{"compound": "tetragonal TiZn", "space_group": "P4/mmm", "method": "PBEsol+SOC", "density of states within about 0.4 eV of the Fermi level [states/eV per atom]": 1.031, "largest spin moment on one atom [μB]": 0.177, "largest orbital moment on one atom, in size [μB]": 0.003}
{"compound": "Rb2HgGeSe4", "space_group": "I-42m", "system": "-1% biaxial strain in the (100) plane", "method": "PBEsol+D3(BJ)", "energy relative to the unstrained cell [meV/atom]": 1.156, "mean in-plane stress, positive in tension [GPa]": -0.671}
{"compound": "Cd2SeTe", "space_group": "Pmm2", "method": "ωB97X", "calculated smallest direct gap [eV]": 5.255}
{"compound": "rhombohedral Sn4HgSeTe4", "space_group": "R3m", "method": "PBEsol", "remark": "without LO-TO splitting", "highest zone-center phonon frequency [cm⁻¹]": 133}
{"compound": "orthorhombic VCrB", "space_group": "Ima2", "method": "HSE06", "calculated band gap [eV]": 0.00}
{"compound": "tetragonal Ag3Cu", "space_group": "P4/mmm", "method": "PBEsol", "formation energy [eV per atom]": 0.05}
{"compound": "tetragonal ordered In0.6Al0.4P", "space_group": "I-4m2", "system": "(001) biaxial strain, ε∥ = +2%, ε⊥ = 0", "method": "HSE06", "calculated band gap [eV]": 1.94, "observed": "In0.6Al0.4P (alloy, P63mc): band gap 2.23 eV (nanostructure, 300 K, photoluminescence)"}
{"compound": "orthorhombic ordered Sn0.6Si0.4", "space_group": "Imm2", "method": "PBEsol", "lowest optical phonon at the zone centre (negative if imaginary) [cm⁻¹]": 35.14}